DFT results

compound	symmetry	system	theory	result	experimental value
CsMoBr3	I4/mcm	-	r2SCAN+U+rVV10	spin polarisation of a current along its best direction 0.0 %; largest altermagnetic splitting 0.00 eV; mean altermagnetic splitting 0.000 eV; lead of the best altermagnetic order over the best other -97.2 meV per magnetic atom	-
Mg2NbN3	C2/m	compare: structure	RPBE	band gap in RPBE 0.90 eV	-
Ni9O10	C2/m	-	r2SCAN+U	largest atomic moment 1.66 μB; magnetisation 0.00 T; lead of parallel spins over the best other order -64.1 meV per magnetic atom	-
Ac2NCl3	Ibam	-	DFT-HSE06	calculated least direct gap 4.33 eV	-
Ca2ScFe2Si3	Cmcm	double counting: fixed, kelvin: 600	PBEsol+DMFT at 600 K with a fixed double counting	magnetic ions' share of the states at the poorer edge of the gap by DMFT, taken as 0 if there is no gap or a wide band sets it 0.0 %	-
LiLu2NbO6	Pmn21	-	DFT-HSE06	volume 13 Å³ per atom	-
BeSe	P6_3mc	-	HSEsol	formation energy -1.0 eV per atom	-
Ga5Rh4Ru	R-3m	-	DFT-r2SCAN	volume 13 Å³ per atom	-
NiCr3Sr2As4	C2/m	-	DFT-r2SCAN	net magnetic moment 0.0 μB per atom	-
Sn2RbCs	C2/c	-	DFT-r2SCAN	net magnetic moment 0.0 μB per atom	-
ReRuCl6	Pnnm	-	r2SCAN+rVV10	formation energy -0.8 eV per atom	-
NbBO4	I4_1/a	-	DD-r2SCANH with spin-orbit coupling	calculated band gap 4.3 eV	-
PdK2Se2	Immm	-	DFT-r2SCAN	electronic permittivity by r2SCAN 5.87	-
Cr3CoLi4O8	P2/m	-	r2SCAN+U	formation energy -2.2 eV per atom	-
PBr3Cl14	R3	-	r2SCAN+D4	calculated band gap 2.0 eV	-
MoAl5	R-3c	-	DFT-PBE	bulk modulus 119 GPa	-
rock-salt GeSe	Fm-3m	-	DFT-r2SCAN	density 5.67 g/cm³; energy above competing phases 100 meV/atom; cohesive energy 3.34 eV/atom	GeSe (Pnma): cohesive energy 642 kJ/mol (heats of formation); GeSe (orthorhombic, Pnma): density 5.52 g/cm³
CrSbO3	R-3	-	DFT-r2SCAN	net magnetic moment 0.0 μB per atom	-
Au3LaSi	I4mm	-	DFT-r2SCAN	volume 21 Å³ per atom	-
NbSe2Cl2	C2/m	-	vdW-DF-cx	calculated excess of a free layer's least direct gap over its band gap 0.00 eV; depth of a free layer's highest filled level below the vacuum's 5.32 eV; step in the vacuum level across a free layer 0.00 eV; calculated excess of a free layer's band gap over the crystal's 0.65 eV; net moment of a free layer 0 μB per nm²	-
PbIF	Pnma	-	DFT-r2SCAN	density 7.01 g/cm³; energy above competing phases 13 meV/atom; cohesive energy 3.31 eV/atom	-
Co2SrSbO6	P312	-	r2SCAN+U	calculated band gap 2.8 eV	-
FeCa2SeCl4	P-1	-	r2SCAN+U+rVV10	formation energy -2.1 eV per atom	-
Mn4NiIr3	P4/mmm	-	DFT-r2SCAN	largest atomic moment 3.52 μB; magnetisation 0.00 T; size of the spin polarisation at Fermi level 0.0 %; lead of parallel spins over the best other order -86 meV per magnetic atom	-
SrBeO4H4	Cc	-	DFT-HSE06	calculated band gap 6.5 eV	-
AlCoTm	Cmcm	-	DFT-r2SCAN	density 8.29 g/cm³; energy above competing phases 36 meV/atom; states at Fermi level 0.52 per eV per atom	-
Li3OF	R3c	-	DFT-r2SCAN	formation energy -2.4 eV per atom	-
CdBiO2Cl	P2_1/m	-	DFT-r2SCAN	volume 20 Å³ per atom	volume 18.65 Å³/atom (293 K, diffraction)
ThNF	F-43m	-	DFT-r2SCAN	shear modulus 74 GPa; Young's modulus 194 GPa	-
LiGeI3	R3m	-	r2SCAN+D4	density 4.39 g/cm³; energy above competing phases 47 meV/atom	-
SnNaS2	R-3m	-	DFT-r2SCAN	density 3.89 g/cm³; energy above competing phases 90 meV/atom; cohesive energy 3.37 eV/atom; states at Fermi level 0.58 per eV per atom	-
perovskite RhLaO3	-	gap: HSE06, wavelength: 589, thickness: 500	r2SCAN with independent particles and HSE06's gap, at 589 nm	refractive index at 589 nm, if that lies below the direct gap 3.13; birefringence at 589 nm, if that lies below the direct gap 0.125	-